First-principles data

When the Li-Lu-Mn-Sn compound LiLu$_4$Mn$_3$Sn$_4$ (Cm) is calculated with GGA-PBE, the volume per atom is 21.3 Å^3/atom.
When AlB$_3$P$_4$ (P$\bar{6}$m2) is calculated with DFT-LDA, the volume per atom is 18.0 Å^3/atom.
When CaCd$_2$S$_3$ (calcium cadmium sulfide) (Cmmm) is calculated with GGA-PBEsol, the volume per atom is 23.5 Å^3/atom.
When In3Ga2AlN6 (P3m1) is calculated with PET-MAD-S 1.6 (machine-learned potential), the volume per atom is 13.3 Å^3/atom.
When VSn$_2$S$_6$ (vanadium tin sulfide) (P$\bar{3}$m1) (P = 1 GPa) is calculated with rev-vdW-DF2, the volume per atom is 20.5 Å^3/atom.
We ran GGA-PBE on ordered MgS$_{0.5}$Te$_{0.5}$ (R$\bar{3}$m) and found that its volume per atom is 22.1 Å^3/atom.
When PbAl$_2$ZrO$_6$ (lead aluminum zirconium oxide) (P4/mmm) is calculated with GGA-PBEsol, the volume per atom is 10.2 Å^3/atom.
When HfAs (hafnium arsenide) (Fm$\bar{3}$m) is calculated with r2SCAN meta-GGA, the volume per atom is 19.6 Å^3/atom.
When WMo3S8 (Imm2) is calculated with r²SCAN+D3(BJ), the volume per atom is 17.9 Å^3/atom.
We ran PBE+D3(BJ) on BiSb3Se3Te3 (R3m) (+0.8% biaxial strain in the (001) plane) and found that its volume per atom is 29.4 Å^3/atom.
When HgZn3S2Te2 (P3m1) is calculated with Stillinger-Weber (force field), the volume per atom is 25.4 Å^3/atom.
When the Ga-Sn-Pb compound Ga$_4$Sn$_3$Pb (I$\bar{4}$2m) is calculated with MACE-MPA-0 (machine-learned potential), the volume per atom is 24.6 Å^3/atom.
Experimentally, SnO (P4/nmm) has a volume of 17.46 Å³/atom (diffraction). We ran DFT-LDA on alpha-SnO and found that its volume per atom is 16.6 Å^3/atom.
When Zn4Te3Se (Pm-3m) is calculated with GGA-PBE, the volume per atom is 22.9 Å^3/atom.
When GeSi$_5$C$_6$ (P3m1) is calculated with SevenNet-0 (machine-learned potential), the volume per atom is 10.8 Å^3/atom.
When ordered Ta$_{0.75}$Nb$_{0.25}$S$_{1.75}$Se$_{0.25}$ (P3m1) (biaxially strained by +1.5% in the (0001) plane) is calculated with PBE+D3(BJ), the volume per atom is 19.1 Å^3/atom.
In experiments on Lu (P63/mmc), the volume is 29.69 Å³/atom (diffraction). We ran r2SCAN meta-GGA on hexagonal close-packed Lu and found that its volume per atom is 29.2 Å^3/atom.
We ran PET-OMAD-S (machine-learned potential) on Ti3PtSi4 (Pm) (+1.5% biaxial strain in the (010) plane) and found that its volume per atom is 14.7 Å^3/atom.
When the Ni-Ag-Sn compound Ni$_3$Ag$_3$Sn$_2$ (Pm) (biaxially strained by +3% in the (001) plane) is calculated with DFT-LDA, the volume per atom is 15.4 Å^3/atom.
When K$_2$Na$_2$OCl$_2$ (I4/mmm) is calculated with GGA-PBE, the volume per atom is 27.8 Å^3/atom.
When ordered CaZr$_{0.5}$Ti$_{0.5}$O$_3$ (I4/m) is calculated with MACE-MPA-0 (machine-learned potential), the volume per atom is 12.6 Å^3/atom.
We ran MACE-MPA-0 (machine-learned potential) on ordered LiTa$_{0.5}$Nb$_{0.5}$O$_3$ (C2) (biaxially strained by -1.5% in the (001) plane) and found that its volume per atom is 12.2 Å^3/atom.
We ran MACE-MPA-0 (machine-learned potential) on MoNiSi (molybdenum nickel silicide) (F$\bar{4}$3m) and found that its volume per atom is 14.6 Å^3/atom.
When Cd2SeS (R3m) is calculated with SevenNet-0 (machine-learned potential), the volume per atom is 28.1 Å^3/atom.